With r²SCAN, with a core hole, we obtain for cubic ZnSc$_7$N$_8$ (zinc scandium nitride) (Fm$\bar{3}$m, cubic) (element: Sc) a mean Sc 2p3/2 BE (with core hole) of 397.84 eV and a range of Sc 2p3/2 core-level binding energies across sites of 0.43 eV.
With r²SCAN+U, we obtain for rhombohedral yttrium orthoferrite (R3c, rhombohedral) (remark: without LO-TO splitting) an ω$_{max}$(Γ) of 658 cm⁻¹.
With DFT-HSE06, we obtain for rhombohedral Sr$_2$Al$_2$TiGeO$_{12}$B$_2$ (R$\bar{3}$, rhombohedral) a calculated direct gap E$_g$^dir of 4.43 eV.
Calculations on monoclinic SiB$_2$O$_5$ (C2, monoclinic) with DFT-r2SCAN yield a formation energy per atom of -2.65 eV/atom.
With PBEsol, with HSE06's band energies, we obtain for trigonal WBSe$_2$S (P3m1, trigonal) (carriers: holes) an acoustic-phonon contribution to the hole resistivity, to the nearest 5% of 60 % and a hole density-of-states effective mass (HSE06 bands) of 0.59 mₑ.
In experiments on UB2 (P6/mmm), the volume is 11.28 Å³/atom (diffraction). With DFT-r2SCAN, we obtain for AlB2-type uranium diboride a cell volume per atom of 11.1 A^3/atom.
Calculations on orthorhombic TaTiGdCaO$_7$ (Imma, orthorhombic) with DFT-r2SCAN yield a largest site-resolved magnetic moment of 6.83 μ_B, a magnetisation μ$_{0M}$ of 0.00 T and an energy of the lowest non-ferromagnetic order relative to the ferromagnetic state of -1 meV per magnetic atom.
Calculations on Cu3Ti2Ta2O12 (Pn-3) with r²SCAN+U yield a theoretical density of 6.77 g/cm^3 and an energy relative to the most stable decomposition products of 6 meV/atom.
With r²SCAN+D4, we obtain for trigonal Y$_2$TaC$_2$ (yttrium tantalum carbide) (P$\bar{3}$m1, trigonal) a cell volume per atom of 16.9 A^3/atom.
Calculations on tetragonal NaBiSe$_2$ (sodium bismuth selenide) (P4$_1$2$_1$2, tetragonal) with DFT-HSE06 yield a calculated electronic band gap of 1.26 eV.
With r²SCAN+rVV10, we obtain for hexagonal Ra-Pt-Tl-Bi compound Ra$_6$Pt$_2$TlBi (P$\bar{6}$, hexagonal) a magnetization M of 0.00 μB per atom.
Calculations on LaTe2S (Cmcm) with r²SCAN+rVV10 yield a cell volume per atom of 28.7 A^3/atom.
Calculations on orthorhombic Cs$_2$Pb$_2$O$_3$ (cesium lead oxide) (Pnna, orthorhombic) with DFT-HSE06 yield a cell volume per atom of 27.7 A^3/atom.
Calculations on Tb2MgGe2H (P4/mbm) with DFT-PBEsol yield a rigidity modulus of 64 GPa and a Young's modulus of elasticity of 153 GPa.
With DFT-r2SCAN, we obtain for HfSnSe4 (P2/c) (carriers: electrons, per-atom: 0.05) a superconducting critical temperature T$_c$ with 0.05 added electrons per atom in r2SCAN of 1.2 K, an anisotropic T$_c$ at a doping of 0.05 electrons per atom (r2SCAN) of 1.2 K, a r2SCAN λ$_{ep}$ at 0.05 e⁻/atom doping of 0.46 and a r2SCAN logarithmically averaged phonon energy ħω_log with 0.05 added electrons per atom of 12.5 meV.
With DFT-r2SCAN, we obtain for cubic TiGaAcSrO$_6$ (F$\bar{4}$3m, cubic) a formation energy per atom of -3.21 eV/atom.
In experiments on CdP2 (P43212), the band gap is 2.02 eV (single crystal, 293 K). With HSEsol, we obtain for orthorhombic cadmium diphosphide (C222$_1$, orthorhombic) a calculated electronic band gap of 2.11 eV.
With AMSET (on r²SCAN's bands), we obtain for monoclinic PdPtP$_4$ (palladium platinum phosphide) (P2$_1$/c, monoclinic) (wavelength: 630, thickness: 600, diameter: 10, bias: 0.5, gap: HSE06, bands: semilocal) an electron mobility in the photodiode of 4687.1 cm²/(V s) and a photodiode hole mobility μ$_h$ of 2139.7 cm²/(V s).
With DFT-PBEsol, we obtain for a (101)-oriented surface of tetragonal Ta-Os compound Ta$_3$Os (P4/mmm, tetragonal) an electron work function of 3.99 eV.
With r²SCAN+rVV10, we obtain for hexagonal Dy$_9$S$_8$F$_{11}$ (P6$_3$/mmc, hexagonal) (remark: 4f moments left out) a magnetization M of 0.00 μB per atom.
When LaAlO3 (R-3c) is measured, the thermal conductivity is 9 W/(m K) (295 K). Calculations on rhombohedral LaAlO3 (R-3c) with DFT-HSE06 yield a lattice thermal conductivity along the a axis at 300 K from the Boltzmann transport equation with HSE06 of 8.07 W/mK, a b-axis lattice thermal conductivity at 300 K (HSE06, phonon BTE) of 8.07 W/mK, a lattice thermal conductivity along the c axis at 300 K (BTE, HSE06) of 10.72 W/mK, a κ-weighted median phonon MFP (HSE06, BTE, 300 K) of 3.8 nm, an isotopically pure mean κ$_L$ at 300 K (HSE06, BTE) of 8.96 W/mK and a fractional four-phonon scattering rate Γ$_4$/Γ$_{tot}$ of heat-carrying phonons at 300 K from the HSE06 Boltzmann transport equation (BTE) of 10.0 %.
With r²SCAN+rVV10, we obtain for monoclinic KTlGa$_2$Te$_3$ (potassium thallium gallium telluride) (C2/m, monoclinic) a rigidity modulus of 12 GPa and a Young's modulus of elasticity of 31 GPa.
With r²SCAN+rVV10, we obtain for a (130)-oriented surface of orthorhombic CsLiYTe$_3$ (cesium lithium yttrium telluride) (Cmcm, orthorhombic) a surface energy of 0.27 J/m².
In experiments on LiInTe2 (I-42d), the band gap is 1.5 eV (tetragonal, direct). With GW (G0W0@r²SCAN), we obtain for chalcopyrite LiInTe2 (I-42d) a calculated electronic band gap of 2.74 eV.